{"compound": "ordered In0.75Ga0.25Se0.75S0.25", "space_group": "P3m1", "system": "+2.25% biaxial strain parallel to (0001)", "method": "PBE+D3(BJ)", "lattice parameter a [Å]": 4.013, "length of lattice vector c [Å]": 16.20, "crystal density [g/cm^3]": 5.020, "average nearest-neighbor distance ⟨dNN⟩ [Å]": 2.607, "minimum first-shell coordination distance d_min of Ga [Å]": 2.554, "longest center-to-vertex distance in the Ga coordination polyhedron [Å]": 2.637}
{"compound": "rock-salt AgBr", "system": "-0.5% biaxial strain parallel to (111)", "method": "AM05", "electron band mass [m_e]": 0.20, "measured": "unstrained AgBr (Fm-3m): electron mass 0.2818 m_e (cyclotron resonance)"}
{"compound": "MgCdZnO3", "space_group": "P-3m1", "system": "ordered, space group P-3m1, 33% unlike pairs", "method": "DFT (PBEsol)", "orientationally averaged effective hole mass (harmonic average) [m_e]": 1.154, "isotropic shear modulus μ (Hill approximation) [GPa]": 66.72, "polycrystalline Young's modulus (Hill) [GPa]": 175.9, "highest phonon frequency at q = 0 for the cell used in the calculation [1/cm]": 585.6, "ΔE vs. P3m1 order [meV atom⁻¹]": 0.082}
{"compound": "ordered ZnSnSe1.5Te1.5", "space_group": "Cm", "method": "PBE+D3(BJ)", "crystal density [g/cm^3]": 5.871, "average nearest-neighbor distance ⟨dNN⟩ [Å]": 2.604, "lattice parameter a [Å]": 14.94, "b lattice parameter [Å]": 3.966, "length of lattice vector c [Å]": 9.617, "∠(a, c) of the conventional cell [degrees]": 101.3}